Simulation summary

Formula	Space group	System	Functional	Remark	ΔHf [eV per atom]	expt.
CsRbSnBr6	#216	-	PET-OMAD-S (machine-learned potential)	-	-1.37	-
Al4P3As	#38	-	PBEsol	-	-0.54	-
Y2GaAlN4	#8	-	PET-OMAD-S (machine-learned potential)	-	-1.13	-
In3Al3P3Sb2As	#157	-	PBE	-	-0.22	-
In3Ga3AlBN8	#8	-	LDA	doubtful: it includes the strain energy of another functional's geometry	-0.53	-
BiSbTe3	R3m	sheet, 1 layer	r2SCAN+rVV10	doubtful: it includes the strain energy of another functional's geometry	-0.14	-
GaAlNP	P3m1	-	PBEsol	-	-0.41	-
wurtzite cadmium sulfide	#186	-	r2SCAN+rVV10	-	-0.84	formation enthalpy -162 kJ/mol (298 K)
HfTiNbN3	#44	-	r2SCAN	-	-1.66	-
In3ScO6	R3	-	optB88-vdW	-	-2.29	-
CdZnSnO4	Pmma	-	PBE+D3(BJ)	-	-1.47	-
tetragonal perovskite strontium hafnate	-	-	PBE	-	-3.45	SrHfO3 (Pnma): formation enthalpy -1784 kJ/mol (298 K, Kubaschewski's thermochemical tables)
Pb4SSe2Te	Pmmm	-	PBEsol	-	-0.48	-
Ta2NbGe6	#21	-	SevenNet-0 (machine-learned potential)	-	-0.29	-
Sc3In4GaBAl3N12	#143	-	r2SCAN	-	-0.91	-
Co2InSb	#12	-	MACE-MPA-0 (machine-learned potential)	-	0.00	-
Bi2Sb6Se5STe6	#6	-	LDA	-	-0.19	-
SnBiSbTe4	-	sheet	r2SCAN	doubtful: it includes the strain energy of another functional's geometry	-0.20	-
TiS	P-6m2	-	PBE	doubtful: it includes the strain energy of another functional's geometry	-1.46	TiS (NiAs type, P63/mmc): formation enthalpy -271.96 kJ/mol (298 K)
Sn3Ge2SiN8	Pm	-	MACE-MPA-0+D3(BJ) (machine-learned potential)	-	-0.17	-
Cu4Br3Cl	#215	-	PET-OMAD-S+D3(BJ) (machine-learned potential)	-	-0.32	-
TaNb3AsP3	#8	-	LAK	doubtful: it includes the strain energy of another functional's geometry	-0.92	-
Ag2Ti2SiGe	Pmn21	-	PET-OMat-S (machine-learned potential)	-	-0.27	-
Sc2InAl2N5	R-3m	-	PBEsol	-	-1.25	-
CuAg4Al	Pm	-	PET-MAD-S 1.6 (machine-learned potential)	-	0.04	-
RbNa3	Fm-3m	-	rSCAN	doubtful: it includes the strain energy of another functional's geometry	0.06	-
Mg2Li3NiIn2	#115	-	PBE	-	-0.24	-
MgZn3I8	#164	-	LDA	-	-1.21	-
VNbCN	P3m1	-	AM05	doubtful: it includes the strain energy of another functional's geometry	-0.80	-
In2V2O3S3	#5	-	PBE	-	-1.21	-
Pb4S2SeTe	P2/m	-	MACE-MPA-0 (machine-learned potential)	-	-0.50	-
In3AlGa2N6	P31m	-	LDA	-	-0.57	-